DFT results

[PBEsol] Ba4 Se10 Zr3 [No. 139]: formation energy per atom = -1.68 eV/atom
[r2SCAN] IrCr2SbO8 [Cmmm], -1.5% uniaxial strain along [001] (remark: doubtful): a-axis length = 6.393 angstrom, lattice constant b = 6.488 angstrom, c = 6.049 angstrom, density = 7.227 g/cm3, mean nearest-neighbour (NN) spacing = 1.955 angstrom, minimum distance from Cr to its nearest neighbors = 1.945 angstrom
[PET-OMat-S (machine-learned potential)] N4 Nb1 V2 Zr1 [No. 123]: G_VRH = 139.9 GPa, Hill Young's modulus EH = 355.1 GPa, c11 = 437.0 GPa, c12 = 228.6 GPa, c13 = 105.1 GPa, c33 = 557.0 GPa
[HSE06] silicon(IV) oxide (SiO₂) [No. 1], +2% strain applied along the [100] axis: a-axis length = 5.024 angstrom, lattice constant b = 7.064 angstrom, c = 7.065 angstrom, density = 1.919 g/cm3, mean nearest-neighbour (NN) spacing = 1.613 angstrom, minimum distance from Si to its nearest neighbors = 1.600 angstrom; vs measured: unstrained SiO2 (α-tridymite, triclinic (pseudo-orthorhombic), P1): density 2.281 g/cm³
[PET-OMat-S (machine-learned potential)] Ag1 C1 Mn1 Sc2 [No. 123] (remark: not the ground state): volume per atom = 15.8 Å³/atom
[BEEF-vdW] ordered Hf₂.₅Zr₀.₅C₂N [No. 12]: calculated bandgap energy = 0.00 eV
[HSE06] As2 Sr1 Tl2 [No. 166] (remark: doubtful: it includes the strain energy of another functional's geometry): formation energy per atom = -0.49 eV/atom
[HSE06+D3] beta-acetonitrile (ethanenitrile) [No. 36], +3% strain applied along the [010] axis: volume per atom = 10.2 Å³/atom; vs measured: unstrained C2H3N (Cmc21): volume 10.74 Å³/atom (206 K, diffraction)
[LDA (VWN)] Au1 Cu1 Sb2 Sr4 [No. 123] (remark: doubtful: the gap is so narrow that the bands may be inverted): electron band mass = 0.15 m_e
[PET-OMat-S+D3(BJ) (machine-learned potential)] ordered In₀.₂₅Al₀.₇₅As [No. 25]: volume per atom = 24.0 Å³/atom
[PET-MAD-S 1.6 (machine-learned potential)] Ca1 In2 Pb1 [No. 123]: lowest q = 0 optical phonon frequency ν_opt (minus sign if imaginary) = 31.30 cm-1
[PBEsol+SOC] Co6 Ta1 Ti5 [No. 65], under 10 GPa (remark: doubtful): net magnetic moment μ = 0.24 Bohr magnetons per atom